Q: What does DFT-PBE give for rock-salt vanadium nitride (Fm-3m)?
A: The volumetric mass density is 6.125 g/cm³, the average nearest-neighbor distance ⟨dNN⟩ is 2.065 Å, the lattice parameter along the a axis is 4.130 Å and the avg. NN distance at the V site (6 neighbors) is 2.065 Å.
Experiment gives it a density of 6.04 g/cm³ (cubic) and a = 4.17 Å (NaCl type).

Q: What does revPBE give for ZrHf2C3 (P-3m1)?
A: The density of states within about 0.2 eV of the Fermi energy is 0.141 states/eV per atom.

Task: estimate the PBE+D3(BJ) result for alpha-Bi2SeO5 (Aem2) (biaxial ε∥ = +1.6%, (001) plane).
Answer: cell volume per atom 16.5 Å^3/atom
In the lab, unstrained Bi2SeO5 (Aem2) shows a volume of 15.91 Å³/atom (293 K, diffraction).

Task: estimate the DFT-r2SCAN result for Fe5CoSe6 (P-3m1) (+1.5% uniaxial strain parallel to [11-20]) (remark: doubtful: the cells may be in different spin or electronic states, so their differences needn't come from the stated change).
Answer: net magnetic moment μ 1.33 μB/atom

Task: estimate the DFT (LDA) result for Si3C (R3m) (-1.5% uniaxial strain parallel to [1-100]).
Answer: cell volume per atom 13.8 Å^3/atom

Task: estimate the DFT-r2SCAN result for an atomically thin sheet of gallium telluride (cell parameters taken from GaSe) (remark: without LO-TO splitting).
Answer: highest optical phonon frequency at Γ 314 cm⁻¹

Task: estimate the GFN1-xTB (tight binding) result for hexagonal-diamond germanium (P63/mmc) (biaxial ε∥ = +1.5%, (0001) plane) (remark: without LO-TO splitting).
Answer: highest optical phonon frequency at Γ 223 cm⁻¹
As measured, unstrained Ge (4-layer polytype, P63/mmc) has a highest zone-centre phonon of 299 cm⁻¹ (powder, Raman).

Task: estimate the DFT-PBE result for PrCr2Sb (I41/amd).
Answer: ΔEf 0.21 eV per atom

Task: estimate the DFT-PBE result for RbBi2 (Fd-3m) (+2% biaxial strain in (001), no Poisson relaxation).
Answer: energy relative to the unstrained structure 4.833 meV atom⁻¹ and mean biaxial stress (tension positive) 1.073 GPa

Task: estimate the HSE06@PBE result for Ga3Nb3N8 (Pm) (biaxial ε∥ = +2%, (100) plane).
Answer: calculated direct band gap 3.435 eV

Task: estimate the GLLB-SC result for Na2PdC2 (P-3m1) (+2% biaxial strain in (0001), no Poisson relaxation) (remark: doubtful).
Answer: hole conductivity effective mass (directional harmonic mean) 0.813 m₀

Task: estimate the r2SCAN+D4 result for Al3As2Sb (Cm).
Answer: electron effective mass m* 0.32 m₀

Q: What does SevenNet-0 (machine-learned potential) give for GeSnO3 (Amm2)?
A: The ΔEf is -1.27 eV per atom.

Q: What does HSE06@PBE give for a sheet of InGaTe2 (remark: doubtful)?
A: The electron affinity is 3.58 eV.

Task: estimate the DFT-PBEsol result for HfZr3O8 (Pmmm).
Answer: calculated direct band gap 3.387 eV

Q: What does DFT-PBEsol give for titanium monosilicide (Cmmm) (biaxial ε∥ = +3%, (010) plane)?
A: The longest Ti bond length in the first coordination shell is 2.765 Å and the out-of-plane strain ε⊥ for the (010) orientation is -4.665 %.

Task: estimate the MACE-MPA-0 (machine-learned potential) result for IrRh2Sn (I4/mmm) (+2.4% uniaxial strain parallel to [001]).
Answer: energy relative to the unstrained structure 5.093 meV atom⁻¹ and uniaxial stress (tension positive) 4.514 GPa

Q: What does PET-OMat-S+D3(BJ) (machine-learned potential) give for NaNdS2 (R-3m) (+1% biaxial strain in the (0001) plane, other dimensions held)?
A: The energy relative to the unstrained structure is 1.879 meV atom⁻¹ and the mean biaxial stress (tension positive) is 1.247 GPa.

Task: estimate the DFT-r2SCAN result for TaVSn2S6TeSe (P3m1) (biaxial ε∥ = +1.6%, (0001) plane).
Answer: net magnetic moment μ 0.14 μB/atom

Task: estimate the DFT-PBE result for In8As5Sb3 (Pm).
Answer: volumetric mass density 5.353 g/cm³, average nearest-neighbor distance ⟨dNN⟩ 2.714 Å, lattice parameter along the a axis 9.013 Å, unit cell dimension b 4.499 Å, c-axis length 12.69 Å and cell angle beta (conventional cell) 90.06 degrees

Task: estimate the DFT-r2SCAN result for an atomically thin sheet of GST124 (+1% in-plane uniaxial strain perpendicular to the shortest lattice vector).
Answer: calculated direct band gap 0.575 eV

Q: What does DFT-PBE give for rutile vanadium dioxide (-3.6% uniaxial strain parallel to [001])?
A: The net magnetic moment μ is 0.32 μB/atom.

Task: estimate the DFT-PBEsol result for Ta2Co (I4/mcm).
Answer: cell volume per atom 15.1 Å^3/atom
Experimentally, it has a volume of 15.49 Å³/atom (diffraction).

Task: estimate the DFT-r2SCAN result for Ga3Al5As8 (P3m1) (biaxial ε∥ = +1.2%, (11-20) plane).
Answer: electron effective mass m* 0.13 m₀

Task: estimate the DFT-PBE result for GaAl2As3 (P3m1) (remark: without LO-TO splitting).
Answer: highest optical phonon frequency at Γ 360 cm⁻¹

Task: estimate the HSE06@PBE result for cubic silver tantalate (cell parameters taken from KTaO3).
Answer: calculated band gap Eg 3.26 eV

Task: estimate the DFT-PBEsol result for AuAg2Cl3 (Cmcm).
Answer: volumetric mass density 6.763 g/cm³, average nearest-neighbor distance ⟨dNN⟩ 2.570 Å, lattice parameter along the a axis 4.130 Å, unit cell dimension b 21.24 Å, c-axis length 5.811 Å and avg. NN distance at the Ag site (5 neighbors) 2.731 Å

Task: estimate the GLLB-SC result for Cd2SeTe (Pmn21).
Answer: calculated direct band gap 0.978 eV

Task: estimate the PBEsol+D3(BJ) result for Ga2InP2As (Imm2).
Answer: hole conductivity effective mass (directional harmonic mean) 0.138 m₀

Q: What does DFT-PBEsol give for Ta4VN5 (P-6m2)?
A: The cell volume per atom is 10.3 Å^3/atom.

Q: What does MACE-MPA-0 (machine-learned potential) give for Pb3HfTi2O9 (P-3m1) (remark: without LO-TO splitting)?
A: The highest optical phonon frequency at Γ is 801 cm⁻¹.

Q: What does r2SCAN+rVV10 give for BiVTe4 (P2/m)?
A: The calculated band gap Eg is 0.00 eV.